Calculated properties

Formula  Symmetry  experimental value  Method  Remark  Result
Nb-Ir compound NbIr  P4/mmm  Young's modulus 268 GPa (L1_0)  LAK  -  G (polycrystalline average) 98.3 GPa; isotropic Young's modulus 261 GPa; orientation-averaged Poisson's ratio 0.328; elastic stiffness constant C11 399 GPa; elastic stiffness constant C12 156 GPa; elastic stiffness constant C13 183 GPa
NbN  Fm-3m  volume 10.57 Å³/atom (diffraction)  LAK  -  volume per atom 11.0 A^3/atom
rock-salt MnO  -  -  DFT (PBEsol)  in its own antiferromagnetic order  net magnetic moment μ 0.00 μB/atom
Mg3Al2Si3O12  Ia-3d  formation enthalpy -3.2578 eV/atom (pyrope, 298 K, assessed for consistency with phase equilibria)  vdW-DF2  -  enthalpy of formation -3.10 eV per atom
tetragonal CsAuI3 perovskite  I4/mmm  -  hybrid DFT (HSE06)  -  enthalpy of formation -0.80 eV per atom
scheelite YLiF4  -  volume 11.93 Å³/atom (diffraction)  DFT (r2SCAN)  -  volume per atom 11.9 A^3/atom
L21 GaTiNi2  -  -  rev-vdW-DF2  -  net magnetic moment μ 0.00 μB/atom
CdI2-type VCl2  P-3m1  -  r²SCAN+D4  -  volume per atom 21.5 A^3/atom
tetragonal Mn2B  -  volume 9.29 Å³/atom (diffraction)  r²SCAN+D4  -  volume per atom 9.1 A^3/atom
heazlewoodite (Ni3S2)  -  a = 5.746, c = 7.134 Å (heazelwoodite, rhombohedral)  B3LYP  -  a-axis length 5.787 Å; lattice parameter c 7.208 Å
rhombohedral Bi2Se3  R-3m  volume 28.38 Å³/atom (diffraction)  LAK  -  volume per atom 31.9 A^3/atom
TbMnO3  Pnma  highest zone-centre phonon 644.4 cm⁻¹ (orthorhombic perovskite, single crystal, 300 K, far-infrared reflectivity)  rev-vdW-DF2  without LO-TO splitting  maximum zone-center phonon frequency (no LO-TO splitting) 626 1/cm